## orthorhombic tungsten phosphide, (001)-plane biaxial strain: +0.75%
GGA-PBE results
longest distance from P to its first shell of neighbours: 2.839 Å
strain normal to the (001) plane: -0.582 %

## Hg3SO6 (space group P3121)
r2SCAN+rVV10 results
theoretical band gap: 0.94 eV

## SnZnCu2SSe3 (space group Cm, No. 8), (001)-plane biaxial strain: +1%
PBEsol+D3(BJ) results
volume: 21.3 Å³ per atom

## MnInO3 (indium manganite) (space group R3, No. 146), under an applied pressure of 4 GPa
r²SCAN results
largest spin moment on one atom: 3.937 μB
expt.: MnInO3 (hexagonal manganite, P63cm) at ambient pressure: ordered moment = 3.25 μB (for Mn, 1.5 K, neutron powder diffraction)

## CaSe (calcium selenide) (space group Fm-3m, No. 225), same cell size and shape as CaS
GGA-PBE results
theoretical band gap: 2.01 eV
expt.: unstrained CaSe (Fm-3m): band gap = 3.85 eV

## W2MoReSe8 (space group Pmm2)
r2SCAN+rVV10 results
formation energy: -0.53 eV per atom

## ordered Ga0.5Al0.5N (space group Pmn21, No. 31)
PBEsol+D3 results
volume: 11.1 Å³ per atom

## CdSiN2 (space group P3m1, No. 156), same cell size and shape as ZnSiN2
GGA-PBEsol results
theoretical band gap: 0.28 eV

## Fe2BiTiO6 (space group R3, No. 146)
CHGNet 0.3.0 (machine-learned potential) results
volume: 12.1 Å³ per atom

## Fe3TiO6 (space group R3, No. 146), (0001)-plane biaxial strain: +1%
SevenNet-0 (machine-learned potential) results
volume: 10.8 Å³ per atom

## W3MoS4Se4 (space group Cm), +1.6% biaxial strain in the (100) plane, other dimensions held
GFN1-xTB (tight binding) results
electron effective mass: 0.81 electron masses

## NbWMo2S8 (space group Pmm2), at 6 GPa
PBE+D3(BJ) results
longest distance from S to its first shell of neighbours: 2.420 Å
change in volume: -7.757 %

## ZrRuC (space group P-62m)
BLYP results
volume: 13.4 Å³ per atom

## MoB2 (molybdenum diboride) (space group P63/mmc, No. 194)
PW91 results
formation energy: -0.43 eV per atom
expt.: MoB2 (phase not stated): formation enthalpy = -23 kcal/mol (298 K)

## GaAlNP (space group P3m1)
PET-OMAD-S (machine-learned potential) results
lowest optical phonon at the zone centre (negative if imaginary): 69.81 cm⁻¹

## Au2P3 (space group C2/m, No. 12), +3% strain applied along the [001] axis
r²SCAN results
energy relative to the unstrained cell: 3.586 meV/atom
uniaxial stress, positive in tension: 2.027 GPa